Computed values

* Mg5HgO6 (P-6m2): mBJ m_e* 0.34 m_0
* VScO4 (No. 13): mBJ computed smallest direct gap 2.977 eV [experiment: VScO4 (I41/amd): optical gap = 3.49 eV (77 K, lowest band of the luminescence excitation spectrum)]
* Pd4GeSi (P4/mmm): PBEsol (remark: doubtful) DOS within ~0.2 eV of E_F 0.365 states/eV per atom
* ZnPt2Zr (No. 123): BEEF-vdW softest optical mode frequency at q = 0 (negative if unstable) 45.32 cm^-1